As measured, AgP2BiSe6 (R-3) has a smallest direct gap of 1.67 eV (at 20 K, by thermoreflectance, on a thin flake). When a sheet of AgP2BiSe6 in R-3 (1 layer) is calculated with r2SCAN+D3(BJ), the calculated min. direct gap is 1.875 eV.

As measured, Mg0.5Zn0.5O (alloy, P63mc) has a band gap of 4.5 eV (film). When the (100) monoclinic ordered Mg0.5Zn0.5O surface in C2/m, No. 12 (12.9 Å film) is calculated with AM05, the calculated min. direct gap is 2.445 eV.

We ran PBE0@PBE on the (010) surface of Mg2Hg2ZnTe5 in Cm (4.5 Å film) and found that its calculated min. direct gap is 3.380 eV.

Measurements on bulk PbBr2 (Pnma) find a band gap of 4.1 eV (8 K, two-photon excitation spectroscopy). When a free-standing 2D crystal of trigonal PbBr2 (lead bromide) in P-3m1, No. 164 (1 layer) is calculated with rev-vdW-DF2, the calculated min. direct gap is 3.162 eV.